First-principles data

vdW-DF3-opt1 predicts that ZrTe (space group P4/nmm) (+1.2% biaxial strain in the (001) plane) has a volume per atom of 24.8 Å³/atom. In the lab, unstrained ZrTe (P-6m2) shows a volume of 23.68 Å³/atom (diffraction). DFT-r2SCAN gives ordered Sn0.4Si0.1Ge0.5 (space group R3m, rhombohedral) a volume per atom of 27.2 Å³/atom. DFT-HSE06 predicts that CdPb3S3Se (space group R3m) has a volume per atom of 25.5 Å³/atom. SevenNet-0 (machine-learned potential) gives Pt3O8 (space group R-3) a volume per atom of 11.0 Å³/atom. SOGGA gives Ta6AgAu3 (space group Amm2) a volume per atom of 17.1 Å³/atom. MACE-MPA-0 (machine-learned potential) gives Sn8PbGe (space group P4/m, tetragonal) (remark: doubtful: it relaxed to a cell whose proportions differ from the given one's by over 8%) a volume per atom of 27.3 Å³/atom. optB88-vdW predicts that TiRh2 (space group Cmmm) has a volume per atom of 14.6 Å³/atom. HSE06+D3 predicts that SiBr2Cl (space group C2/m, monoclinic) has a volume per atom of 35.1 Å³/atom. r2SCAN+D3(BJ) predicts that ZrTiSnS6 (space group P3m1, trigonal) has a volume per atom of 21.6 Å³/atom. Tersoff (force field) gives GeSi2 (space group I-4m2, tetragonal) ((001) plane strained biaxially by -2%) a volume per atom of 20.4 Å³/atom. PBEsol+D3 predicts that monochlorosilane (SiH3Cl) (space group Cmc21, orthorhombic) (at a pressure of 4 GPa) has a volume per atom of 11.4 Å³/atom. DFT-r2SCAN predicts that CaGa3Al (space group I4mm) (at 8 GPa) has a volume per atom of 18.2 Å³/atom. PBEsol+D3(BJ) predicts that ordered Si0.5Ge0.1Sn0.4 (space group I-4m2, tetragonal) (at a pressure of 2 GPa) has a volume per atom of 24.7 Å³/atom. B3PW91 predicts that MgTiN2 (space group R-3m, rhombohedral) has a volume per atom of 9.7 Å³/atom. MACE-MPA-0+D3(BJ) (machine-learned potential) gives Ca2SrCl6 (space group P-62m, hexagonal) a volume per atom of 23.7 Å³/atom. rVV10 predicts that Hf3Pt2SSe9 (space group P3m1, trigonal) (uniaxial strain ε = -0.5% along [1-100]) has a volume per atom of 24.2 Å³/atom.